Q: What does DFT-r2SCAN give for ordered ZnS0.5Te0.5 in P3m1 ((11-20) biaxial strain, ε = +1.2%)?
A: The calculated direct gap E_g,dir is 0.584 eV.

Task: estimate the DFT-HSE06 result for AlZnBS4 in I-4.
Answer: calculated direct gap E_g,dir 4.172 eV

Q: What does vdW-DF3-opt2 give for ZnHgMg4O6 in P-3m1?
A: The calculated direct gap E_g,dir is 1.121 eV.

Task: estimate the DFT-HSE06 result for AlGa2P3 in I-4m2 ((001) biaxial strain, ε = +3%).
Answer: calculated direct gap E_g,dir 2.067 eV

Q: What does DFT (LDA) give for Hg2Te2Se3S in Cm ((001) biaxial strain, ε = +1.5%)?
A: The calculated direct gap E_g,dir is 0.431 eV.

Q: What does DFT-PBEsol give for CdCN2 in R-3m (+2.4% [11-20]/[1-100] shear strain)?
A: The calculated direct gap E_g,dir is 2.346 eV.

Task: estimate the M05 result for AlCdPSe in R3m (in the ZnAlPSe lattice).
Answer: calculated direct gap E_g,dir 4.153 eV

Task: estimate the DFT-HSE06 result for NbSrNO2 in P4mm.
Answer: calculated direct gap E_g,dir 3.346 eV
As measured, NbSrNO2 (perovskite, I4/mcm) has a band gap of 1.8 eV (powder, UV-vis diffuse reflectance spectroscopy).